DFT results

With MACE-MPA-0 (machine-learned potential), we obtain for cubic Cu₄ICl₃ (P4̄3m, #215) (-3% isotropic strain within the (111) plane) a lowest optical phonon frequency at Γ (imaginary shown as negative) of 37.50 cm⁻¹. Calculations on trigonal PdAu₃Sn intermetallic (P3m1, #156) (-2.25% isotropic strain within the (0001) plane) with r²SCAN yield a lattice constant a of 4.382 Å, a lattice parameter c of 5.831 Å, a mass per unit volume of 13.98 g cm⁻³, an average nearest-neighbor distance of 2.721 Å, a shortest Sn–X distance (X in the first shell) of 2.745 Å and a maximum first-shell Sn–neighbour separation r_max of 3.280 Å. With r²SCAN, we obtain for trigonal potassium nickel vanadium oxide K₃NiV₂O₈ (P3̄m1, #164) a net magnetization of 0.21 Bohr magnetons per atom. With r²SCAN+D3(BJ), we obtain for an ultrathin sheet of indium gallium selenide In₃Ga₅Se₈ a conduction-band effective mass of 0.19 mₑ. Calculations on tetragonal scandium barium bismuth oxide ScBa₂BiO₆ (P4/mmm, #123) (P4/mmm-ordered, unlike-pair fraction 67%) with LDA yield a theoretical bandgap energy of 0.57 eV. Calculations on monoclinic SnGeO₂ (Cm, #8) with rev-vdW-DF2 yield an E_form of -1.24 eV/atom. Calculations on ZrTiSe4 (Pmmn) with PBEsol+U+D3(BJ)-ATM (remark: doubtful: it relaxed to a cell whose proportions differ from the given one's by over 8%) yield a theoretical direct band gap of 0.187 eV. In the lab, Ag (Fm-3m) at ambient pressure shows a volume of 17.06 Å³/atom (diffraction). Calculations on Ag (R-3m) (at 8 GPa) with MACE-MPA-0 (machine-learned potential) yield an atomic volume of 16.7 Å³ per atom. Calculations on an ultrathin sheet of HfO₂ (hafnium(IV) oxide) (in-plane εxx = εyy = +2.4%) with GGA-PBE yield a CBM depth below vacuum of 2.93 eV. Calculations on a sheet of Re2Se3S (+0.75% biaxial strain in its plane) with GGA-PBEsol (remark: doubtful) yield an IP of 5.37 eV. Calculations on CoNbSi2 (Pmmm) with PET-OMat-S (machine-learned potential) yield a Voigt–Reuss–Hill shear modulus of 49.52 GPa, a Young's modulus E in the Hill approximation of 135.8 GPa, a Voigt-Reuss-Hill Poisson ratio ν_VRH of 0.371, a polycrystalline longitudinal sound velocity of 6.113 km/s, a polycrystalline shear wave velocity of 2.770 km/s and a Debye temperature (elastic) of 391.6 K. Calculations on GaSb (gallium(III) antimonide) (+1% isotropic strain within the (001) plane) with GGA-PBE yield a lowest optical phonon frequency at Γ (imaginary shown as negative) of 209.7 cm⁻¹. With PBE+D3(BJ), we obtain for trigonal Hf₃ZrS₄Se₄ (P3m1, #156) (biaxially strained by +2.4% in the (0001) plane, cell otherwise fixed) a conduction-band effective mass of 0.63 mₑ. Calculations on InN (indium mononitride) ([112̄0]–[0001] shear strain: +2.25%) with PET-OMAD-S (machine-learned potential) yield a strain energy per atom of 1.078 meV atom⁻¹ and a σ_shear of 0.983 GPa. As measured, AgGaSe2 (I-42d) has a formation enthalpy of -239.4 kJ/mol (298 K, EMF). With r²SCAN, we obtain for chalcopyrite silver selenogallate (I4̄2d, #122) an E_form of -0.54 eV/atom. Calculations on an ultrathin sheet of BiInSb₂Te₆ (in-plane εxx = εyy = +2.4%) with PET-OMat-S (machine-learned potential) yield a strain energy per atom of 7.357 meV atom⁻¹ and a mean normal membrane stress (tension positive) of 1.412 N/m. Calculations on tetragonal FeCo₂Ni intermetallic (P4mm, #99) with GGA-PBE yield a net magnetization of 1.63 Bohr magnetons per atom. Experiment gives AlN (F-43m) a smallest direct gap of 5.93 eV (film, spectroscopic ellipsometry). Calculations on AlN (F-43m) (+1.6% biaxial strain in the (001) plane) with HSE yield a theoretical direct band gap of 5.272 eV. With HSE, we obtain for an ultrathin sheet of Al₂SeS (in-plane εxx = εyy = +6%) a theoretical direct band gap of 2.601 eV. Calculations on monoclinic tantalum manganese germanide TaMnGe₄ (C2/m, #12) with GGA-PBE yield a near-Fermi-level density of states (DOS, window half-width ≈ 0.2 eV) of 0.399 states/eV per atom, a spin polarization P close to the Fermi level of 10.55 % and a maximum local spin moment of 1.484 μ_B. Calculations on HfSiC2 (R3m) (+2.25% shear strain between [11-20] and [1-100]) with PET-OMat-S (machine-learned potential) yield a strain energy per atom of 1.845 meV atom⁻¹ and a σ_shear of 2.042 GPa. With GGA-PBEsol, we obtain for Co3PdGeSi3 (Pm) (on the lattice of Pt3PdGeSi3) an average nearest-neighbor distance of 2.383 Å and an avg. NN distance at the Co site (10 neighbors) of 2.670 Å. Measurements on PbTiO3 (P4mm) find a formation enthalpy of -1191 kJ/mol, or -2.468 eV/atom (single crystal, 298 K, Knudsen effusion mass spectrometry with DSC heat capacities). Calculations on cubic lead(II) titanate (Pm3̄m, #221) with WC yield an E_form of -2.34 eV/atom. With SevenNet-l3i5 (machine-learned potential), we obtain for trigonal ruthenium cobalt nickel silicide RuCoNiSi₆ (P3m1, #156) ([112̄0]–[0001] shear strain: +0.75%) a strain energy per atom of 0.082 meV atom⁻¹ and a σ_shear of 0.255 GPa.